Computed values

r2SCAN run on V2C (P-3m1) finished: magnetic moment per atom = 0.00 μ_B/atom
r2SCAN+rVV10 run on K2MgBr4 (Cmmm) finished: volume per atom = 36.1 A^3/atom
r2SCAN run on Cs2CrF6 (I4/mmm) finished: volume per atom = 20.0 A^3/atom; vs observed: Cs2CrF6 (Fm-3m): volume = 20.40 Å³/atom (diffraction)
r2SCAN run on zinc-blende InSb finished: magnetic moment per atom = 0.00 μ_B/atom
r2SCAN run on Rb4HgS3 (Cc) finished: magnetic moment per atom = 0.00 μ_B/atom
r2SCAN run on AlSiCN (Pmn21) finished: magnetic moment per atom = 0.00 μ_B/atom
HSE06 run on K6Si2OS6 (P21/c) finished: theoretical direct gap Eg^dir = 4.33 eV
derived from diffusion Monte Carlo on cohesion (with LDA's fixed nodes) and from the RPA on formation and cohesion (on r2SCAN's orbitals) run on ordered BeSiAs0.5P1.5 (C2) finished: RPA underestimation of the cohesive energy = 0.10 eV/atom
r2SCAN run on Sc4TiNi5 (P4/mmm) (remark: the crystal is unstable) finished: energy released on H2 uptake = 1.97 eV per molecule
r2SCAN run on Na2CN2 (C2/m) finished: formation energy per atom = -0.58 eV/atom
r2SCAN run on PbZrO4 (P2/c) finished: B0 = 150 GPa
r2SCAN run on CaRh3B2 (P6/mmm), (21-30) slab finished: WF = 3.55 eV